Calculated properties

| Formula | Symmetry | System | experiment | Method | Remark | Result |
|---|---|---|---|---|---|---|
| CeB2O4Cl | P-1 | - | volume 13.26 Å³/atom (diffraction) | HSE06+D3 | - | V/N 13 A^3/atom |
| γ-AlTi | - | - | - | r2SCAN, with independent particles | - | thin-film extinction coefficient (k) at λ = 248 nm 2.01; film RI at 248 nm 2.51 |
| In4GeSb2Te (211) | I-42m | - | - | DFT (r2SCAN) | - | surface formation energy 0.5 J/m^2 |
| Mn2NiTe4 (211) | Fd-3m | - | - | DFT (r2SCAN) | - | surface formation energy 0.4 J/m^2 |
| langasite-type Fe3Sr3SbSi2O14 | - | - | - | r2SCAN+U+rVV10 | - | formation energy from the elements -2.6 eV atom⁻¹ |
| Fe6Ge2B | P-62m | - | - | DFT (r2SCAN) | - | V/N 11 A^3/atom |
| PbK2O3 | Cmc21 | gap: own, wavelength: 589, thickness: 500 | - | r2SCAN with independent particles and r2SCANh's gap, where absorption reaches 1 per μm | - | absorption onset (α = 1 μm⁻¹) 2.74 eV |
| Zn7Ag | Fm-3m | - | - | DFT (r2SCAN) | - | formation energy from the elements 0.0 eV atom⁻¹ |
| ScCu6O8 | Fm-3m | - | - | r2SCAN+U | the magnetic order is undecided | total magnetic moment per atom 0.1 Bohr magnetons per atom |
| Ni6O7 | P-1 | - | - | DFT (r2SCAN) | - | calculated density 6.32 g cm⁻³; E_compound − E_competing phases 49 meV per atom; cohesive energy per atom 4.78 eV atom⁻¹ |
| scheelite WCaO4 (101) | - | - | - | r2SCAN+rVV10 | - | surface formation energy 0.9 J/m^2 |
| RbCOF3 (010) | P21/c | - | - | r2SCAN+rVV10 | - | surface formation energy 0.2 J/m^2 |
| Ga2Al2GeO8 | C2/m | - | - | hybrid DFT (HSE06) | - | calculated energy gap 5.0 eV |
| Nb3Au | Pm-3n | (210) surface | - | DFT (r2SCAN) | - | surface formation energy 2.3 J/m^2 |
| CaPd2P2 | I4/mmm | - | - | DFT (r2SCAN) | - | total magnetic moment per atom 0.0 Bohr magnetons per atom |
| HfBa2O4 | I4/mmm | gap: HSE06, wavelength: 589, thickness: 500 | - | r2SCAN with independent particles and HSE06's gap, at long wavelengths | - | independent-particle refractive index in the long-wavelength limit 1.966; long-wavelength birefringence in the independent-particle approximation 0.038 |